r²SCAN run on cubic uranium dodecaboride [Fm-3m], (001)-oriented surface, 3.7 Å film finished: density of states within about 0.2 eV of the Fermi energy = 0.586 states/eV per atom
PET-OMat-S (machine-learned potential) run on rhombohedral Au₅Sn [R32], Mo_Sn center, 1 in 4 finished: substitutional energy = 1.70 eV
r²SCAN run on Co2Pt2Ni3 [R-3m], (11-20) surface, 3.9 Å film (remark: doubtful) finished: net spin moment = 1.06 μB/atom
LDA run on rock-salt lead telluride [Fm-3m] finished: volume = 32.4 Å³/atom; vs observed: volume 33.60 Å³/atom (diffraction)